[DFT-PBE] MnFeAl2 [P4/mmm, no. 123], -1.5% uniaxial strain along [100]: total magnetic moment per atom = 0.62 μB/atom [experiment: unstrained MnFeAl2 (alloy, Pm-3m): saturation moment per atom = 0.4725 μB (5 K, vibrating sample magnetometry)]